{"formula": "orthorhombic sodium yttrium boride NaYB8", "sg": "Cmmm, no. 65", "xc": "DFT (r2SCAN)", "mean atomic volume [Å^3/atom]": 10.2}
{"formula": "trigonal magnesium zirconium bromide Mg2ZrBr6", "sg": "P3m1, no. 156", "xc": "r²SCAN+rVV10", "mean atomic volume [Å^3/atom]": 25.7}
{"formula": "hexagonal Cr-Be-Al compound CrBe4Al", "sg": "P6_3mc, no. 186", "xc": "DFT (PBEsol)", "mean atomic volume [Å^3/atom]": 9.4}
{"formula": "cubic sodium tantalum oxide NaTaO3", "sg": "Im-3, no. 204", "xc": "DFT (r2SCAN)", "mean atomic volume [Å^3/atom]": 11.8, "observed": "NaTaO3 (Pnma): volume = 12.54 Å³/atom (diffraction)"}
{"formula": "monoclinic Co2(AsO4)Cl", "sg": "P2_1/m, no. 11", "xc": "DFT (r2SCAN)", "mean atomic volume [Å^3/atom]": 13.9, "observed": "volume = 13.98 Å³/atom (diffraction)"}
{"formula": "triclinic CuMgMn4Ge2O12", "sg": "P1, no. 1", "xc": "DFT (r2SCAN)", "mean atomic volume [Å^3/atom]": 9.9}
{"formula": "rhombohedral Tm3O3ICl2", "sg": "R-3, no. 148", "xc": "DFT (PBE)", "mean atomic volume [Å^3/atom]": 23.2}
{"formula": "Sr9FeO10", "sg": "R-3m", "xc": "r²SCAN+U", "mean atomic volume [Å^3/atom]": 16.3}
{"formula": "orthorhombic sodium bismuth oxide NaBiO2", "sg": "Ibam, no. 72", "xc": "DFT (r2SCAN)", "mean atomic volume [Å^3/atom]": 17.5, "observed": "NaBiO2 (C2/c): volume = 15.60 Å³/atom (diffraction)"}
{"formula": "orthorhombic BaCl2", "sg": "Pnma", "xc": "r²SCAN+rVV10", "mean atomic volume [Å^3/atom]": 28.9, "observed": "volume = 29.24 Å³/atom (diffraction)"}
{"formula": "tetragonal CsMo2OBr5", "sg": "P4/mmm, no. 123", "xc": "r²SCAN+U+rVV10", "mean atomic volume [Å^3/atom]": 29.4}
{"formula": "monoclinic C2H2NCl2", "sg": "C2/m, no. 12", "xc": "r²SCAN+D4", "mean atomic volume [Å^3/atom]": 14.2}
{"formula": "trigonal strontium gallium germanide SrGa2Ge2", "sg": "P-3m1, no. 164", "xc": "DFT (r2SCAN)", "mean atomic volume [Å^3/atom]": 23.2}
{"formula": "spinel MgAl2S4", "xc": "HSEsol", "mean atomic volume [Å^3/atom]": 18.4, "observed": "MgAl2S4 (Pnma): volume = 19.10 Å³/atom (diffraction)"}
{"formula": "hexagonal LiSO3F", "sg": "P6_3, no. 173", "xc": "DFT (r2SCAN)", "mean atomic volume [Å^3/atom]": 18.2, "observed": "LiSO3F (C2/m): volume = 13.50 Å³/atom (diffraction)"}
{"formula": "monoclinic ordered Zr0.5Ti0.5O2", "sg": "P2/c, no. 13", "xc": "hybrid DFT (HSE06)", "mean atomic volume [Å^3/atom]": 12.7}